DFT results

Task: estimate the r2SCAN result for orthorhombic GaIn2BP4 (#25).
Answer: volume per atom 20.3 Å³/atom

Q: What does SevenNet-l3i5 (machine-learned potential) give for orthorhombic Al6PtRh5 (#65)?
A: The volume per atom is 13.8 Å³/atom.

Task: estimate the HSE06 result for tetragonal Y4CGa2 (#139).
Answer: volume per atom 24.1 Å³/atom

Q: What does r2SCAN give for tetragonal Al4NiCo5Ti2 (#139)?
A: The volume per atom is 11.9 Å³/atom.

Task: estimate the PBEsol result for trigonal TiCdInCl6 (#149).
Answer: volume per atom 27.3 Å³/atom

Q: What does MACE-MPA-0 (machine-learned potential) give for tetragonal AgPt6Fe (#123)?
A: The volume per atom is 15.4 Å³/atom.

Task: estimate the HSE06 result for hexagonal MgGe2 (#191) (remark: doubtful: it relaxed to a cell whose proportions differ from the given one's by over 8%).
Answer: volume per atom 18.8 Å³/atom

Q: What does rev-vdW-DF2 give for triclinic WFeCl7 (#1)?
A: The volume per atom is 24.2 Å³/atom.

Experiment gives UAs (Fm-3m) a volume of 23.96 Å³/atom (diffraction).
Task: estimate the LDA result for hexagonal UAs (#194).
Answer: volume per atom 28.2 Å³/atom

Task: estimate the r2SCAN result for Au5Al (P4/mmm) (+1.6% biaxial strain in the (001) plane).
Answer: volume per atom 17.4 Å³/atom

Task: estimate the MS0 result for tetragonal MgBaAsF (#129).
Answer: volume per atom 23.3 Å³/atom

Task: estimate the OFR2 result for In2B2As3Sb (Fmm2).
Answer: volume per atom 21.5 Å³/atom

Q: What does HSE06 give for Ga2As2Se3Te3 (P2/m) (-1% uniaxial strain along [010])?
A: The volume per atom is 26.1 Å³/atom.

Measurements on AgSbS16F6 (C2/c) at ambient pressure find a volume of 21.92 Å³/atom (diffraction).
Task: estimate the PET-OMAD-S+D3(BJ) (machine-learned potential) result for monoclinic AgSbS16F6 (#15) (under an applied pressure of 1.5 GPa).
Answer: volume per atom 18.4 Å³/atom

Measurements on PdTi (Pm-3m) at ambient pressure find a volume of 16.08 Å³/atom (diffraction).
Task: estimate the LDA result for CsCl-type PdTi (under an applied pressure of 2.5 GPa).
Answer: volume per atom 14.7 Å³/atom

Q: What does r2SCAN give for rhombohedral Sn2InCuO6 (#146)?
A: The volume per atom is 12.4 Å³/atom.

Q: What does PBEsol give for LaScP2 (R-3m)?
A: The volume per atom is 22.2 Å³/atom.

Q: What does r²SCAN+rVV10 give for orthorhombic Ni2Se (#63)?
A: The volume per atom is 15.2 Å³/atom.

Q: What does HSE06 give for TaIr3Mg2 (P4/mmm) (at 5 GPa)?
A: The volume per atom is 14.9 Å³/atom.

Task: estimate the r2SCAN result for orthorhombic Sn3GaIn2Ag2 (#21) (+2% isotropic strain within the (100) plane).
Answer: volume per atom 23.8 Å³/atom

Q: What does PBEsol give for monoclinic NbGdO4 (#15) (-1% uniaxial strain parallel to [010])?
A: The volume per atom is 12.4 Å³/atom.

Q: What does PBEsol give for tetragonal Al5NiCoRu3 (#99) (under an applied pressure of 8 GPa)?
A: The volume per atom is 12.1 Å³/atom.

Q: What does PBEsol give for monoclinic NiKSbBr2Cl4 (#5)?
A: The volume per atom is 29.4 Å³/atom.

Task: estimate the EAM (force field) result for monoclinic CuAg9 (#12) (-1% uniaxial strain parallel to [001]).
Answer: volume per atom 16.5 Å³/atom

Task: estimate the PET-OMat-S (machine-learned potential) result for NbCrMo2C2N2 (P-3m1) (-1.5% uniaxial strain along [11-20]).
Answer: volume per atom 10.0 Å³/atom

Q: What does r²SCAN-L give for tetragonal Co5W4Nb (#123)?
A: The volume per atom is 13.4 Å³/atom.

Q: What does optPBE-vdW give for cubic InCr4Mo (#216)?
A: The volume per atom is 13.7 Å³/atom.

When CoLa2O4 (Cmce) is measured, the volume is 13.50 Å³/atom (diffraction).
Q: What does PBEsol give for tetragonal CoLa2O4 (#139) (remark: doubtful)?
A: The volume per atom is 12.8 Å³/atom.

Q: What does MACE-MPA-0 (machine-learned potential) give for Ca3ScNSb2 (Immm) (-0.5% uniaxial strain along [010])?
A: The volume per atom is 24.5 Å³/atom.

Task: estimate the PET-OMAD-S (machine-learned potential) result for orthorhombic Al2Cu2PtRh (#42).
Answer: volume per atom 14.0 Å³/atom

Task: estimate the r2SCAN result for trigonal WAlInO6 (#163) (-1.2% isotropic strain within the (11-20) plane).
Answer: volume per atom 10.9 Å³/atom

Experimentally, C24H12B2N4S4 (P-1) at ambient pressure has a volume of 12.53 Å³/atom (173 K, diffraction).
Q: What does vdW-DF3-opt1 give for triclinic C24H12B2N4S4 (#2) (under an applied pressure of 1 GPa)?
A: The volume per atom is 11.0 Å³/atom.